silicon dioxide (space group P6_322, No. 182), -2.4% uniaxial strain along [0001] | HSE06 hybrid DFT | atomic volume 15.9 A^3/atom [measured: unstrained SiO2 (P3121): volume 12.58 Å³/atom (diffraction)]
Ni3CoCa2 (space group C2/m, No. 12) | DFT (PBEsol) | atomic volume 14.7 A^3/atom
SnAgSr (space group P-6m2, No. 187) | r2SCAN meta-GGA | atomic volume 27.8 A^3/atom
Sc4PdCu2Ga (space group R-3m), +0.5% biaxial strain in the (11-20) plane | PET-OMAD-S (machine-learned potential) | atomic volume 17.3 A^3/atom
rosiaite-type lead metaantimonate, -0.75% uniaxial strain along [1-100] | SevenNet-l3i5 (machine-learned potential) | atomic volume 15.3 A^3/atom [measured: unstrained PbSb2O6 (P-31m): volume 14.54 Å³/atom (diffraction)]
Sc4PAsBi2 (space group Imma, No. 74), C2/m order with 46% unlike pairs | PET-MAD-S 1.6 (machine-learned potential) | atomic volume 23.0 A^3/atom
Cu2AgRu (space group P2/m, No. 10) | r2SCAN meta-GGA | atomic volume 13.6 A^3/atom
Ag3Hg4 (space group I4/mmm, No. 139) | DFT (PBEsol) | atomic volume 19.3 A^3/atom